2H-zinc sulfide was studied in DFT (PBEsol), where its single-crystal elastic constant C33 equals 151.1 GPa and its single-crystal elastic constant C44 equals 28.44 GPa. As measured, it has a C33 of 140 GPa (single crystal, ultrasonic) and a C44 of 28.6 GPa.

Within SevenNet-0 (machine-learned potential), Au3Cu5Sn8 (P-3m1) is found to have a formation enthalpy of -0.10 eV per atom.

ordered Sc₀.₈Ga₀.₂N (R3m, rhombohedral) (with the lattice vectors of In₄GaN₅) was studied in DFT (PBEsol), where its nearest-neighbor distance averaged over all atoms equals 2.097 angstrom and its avg. NN distance at the Sc site (4 neighbors) equals 2.133 angstrom.

Within PET-MAD-S 1.6 (machine-learned potential), HfSi3CGe3 (Pmm2) (-3% biaxial strain in the (100) plane) is found to have an average volume per atom of 18.9 Å³/atom.

Within DFT (PBE), Sr2TiPbO6 (P4/mmm) (remark: doubtful: the gap is so narrow that the bands may be inverted) is found to have a CBM effective mass of 0.19 m_e.

Within r2SCAN+D3(BJ), MoSnSi (P3₂12, trigonal) (-1% (0001) biaxial strain) is found to have a frequency of the lowest Γ-point optical mode (negative values denote imaginary frequencies) of 111.7 cm⁻¹.

Na2TaNbO6 (R3) (+1.5% biaxial strain in the (0001) plane) was studied in SevenNet-0+D3(BJ) (machine-learned potential) (remark: without LO-TO splitting), where its highest optical phonon frequency at Γ equals 905 cm⁻¹.

Within PET-MAD-S 1.6+D3(BJ) (machine-learned potential), AlPS4 (P-42c) (+2% biaxial strain in the (001) plane) is found to have an average volume per atom of 24.5 Å³/atom. As measured, unstrained AlPS4 (P222) has a volume of 23.99 Å³/atom (diffraction).

LiCaSb (P4/nmm) (+3% biaxial strain in the (001) plane, other dimensions held) was studied in DFT (PBEsol), where its frequency of the lowest Γ-point optical mode (negative values denote imaginary frequencies) equals 76.27 cm⁻¹.

BiSb₃Se₃Te₃ (R3m, rhombohedral) was studied in HSEsol, where its calculated E_g^dir equals 0.221 eV.

MgCoTi2O6 (R3) (+1.2% uniaxial strain along [1-100]) was studied in DFT (PBE), where its average volume per atom equals 10.5 Å³/atom.

Li₂ZnCrF₇ (Ima2, orthorhombic) was studied in PBE+U, where its unit cell dimension a equals 10.67 angstrom, its lattice parameter b equals 6.804 angstrom and its cell parameter along the c axis equals 7.631 angstrom.

CaCoV2O7 (P21) was studied in DFT (r2SCAN), where its maximum local spin moment equals 2.850 μB.

Within DFT (PBE), IrCoSi₄ (P4/mmm, tetragonal) is found to have an average volume per atom of 14.2 Å³/atom.

Within DFT-LDA, Si (I-43m) (+2.4% uniaxial strain along [001]) is found to have a strain energy per atom of 4.916 meV atom⁻¹ and an applied uniaxial stress (σ > 0 for tension) of 3.079 GPa.

Within PET-OMat-S (machine-learned potential), NiZnSn₂ (P3̄m1, trigonal) is found to have a Hill shear modulus of 31.16 GPa, a Young's modulus E in the Hill approximation of 82.12 GPa, a single-crystal elastic constant C11 of 114.1 GPa, a single-crystal elastic constant C12 of 58.85 GPa, a single-crystal elastic constant C13 of 47.91 GPa and a single-crystal elastic constant C33 of 138.7 GPa.

Ge₇Se₆Te (C2/m, monoclinic) was studied in PBE0, where its calculated electronic band gap equals 0.81 eV.

Na₂Mn₂AsSb (P4mm, tetragonal) (-0.75% (001) biaxial strain) was studied in DFT (PBEsol), where its unit cell dimension a equals 4.131 angstrom, its cell parameter along the c axis equals 7.283 angstrom, its volumetric mass density equals 4.710 g cm⁻³, its nearest-neighbor distance averaged over all atoms equals 2.725 angstrom, its minimum distance from As to its nearest neighbors equals 2.497 angstrom and its longest As–X distance (X = first-shell neighbor) equals 2.497 angstrom.

AlB3N2P2 (P3m1) was studied in GFN1-xTB (tight binding), where its average volume per atom equals 10.1 Å³/atom.

L12 Fe₃Ni (-3.6% (111) biaxial strain) was studied in DFT (PBE), where its magnetic moment per atom equals 1.27 μB per atom.

Within DFT (PBEsol), Nb₂WTaO₈ (Pmmm, orthorhombic) (with the lattice vectors of Nb₂WVO₈) is found to have a mean density of states in a window of roughly ±0.4 eV centred on E_F of 0.491 states/eV per atom.

barium aluminum tantalate (Fm3̄m, cubic) was studied in WC, where its calculated E_g^dir equals 3.568 eV.

HfCu (Cm, monoclinic) was studied in DFT (PBEsol), where its average volume per atom equals 16.4 Å³/atom.

Within DFT (PBE), PbGeSSe (P4/mmm, tetragonal) is found to have an average volume per atom of 25.5 Å³/atom.